We ran DFT (LDA) on Fe5Co3 (space group Im-3m, No. 229) and found that its density of states within about 0.2 eV of the Fermi level is 0.413 states/eV per atom, its spin polarisation near the Fermi level is -24.84 % and its largest spin moment on one atom is 2.750 μB.

We ran PET-MAD-S 1.6 (machine-learned potential) on an ultrathin sheet of hafnium disulfide and found that its lowest optical phonon at the zone centre (negative if imaginary) is 163.3 cm⁻¹.

We ran DFT (LDA) on Al2GaAs3 (space group I-4m2, No. 119) (+1% biaxial strain in the (110) plane) and found that its lowest optical phonon at the zone centre (negative if imaginary) is 79.14 cm⁻¹.

We ran PET-MAD-S 1.6+D3(BJ) (machine-learned potential) on Sb4Se3Te3 (space group Pmn21) (-0.5% biaxial strain in the (010) plane) and found that its energy relative to the unstrained cell is 0.276 meV/atom and its mean in-plane stress, positive in tension is -0.275 GPa.

We ran DFT (PBEsol) on Hf5CN4 (space group R-3m, No. 166) (+2% biaxial strain in the (0001) plane) and found that its density of states within about 0.2 eV of the Fermi level is 0.295 states/eV per atom and its mean in-plane stress, positive in tension is 9.995 GPa.

We ran DFT (PBEsol) on Ba2HfO4 (space group I4/mmm, No. 139) and found that its lattice constant a is 4.144 Å, its lattice constant c is 13.44 Å, its density is 7.441 g/cm³, its mean distance to the nearest neighbour is 2.243 Å, its shortest distance from O to its first shell of neighbours is 2.072 Å and its longest distance from O to its first shell of neighbours is 2.093 Å.

When YAlO3 (space group R32) (+1% biaxial strain in the (0001) plane) is calculated with DFT (r2SCAN), the volume is 11 Å³/atom. In the lab, unstrained YAlO3 (P63/mmc) shows a volume of 12.34 Å³/atom (diffraction).

When SrPbSn2O6 (space group Amm2, No. 38) (-1.5% uniaxial strain along [010]) is calculated with DFT (PBE), the lattice constant a is 4.216 Å, the lattice constant b is 8.089 Å, the lattice constant c is 8.148 Å, the density is 7.508 g/cm³, the mean distance to the nearest neighbour is 2.172 Å and the shortest distance from Sn to its first shell of neighbours is 2.039 Å.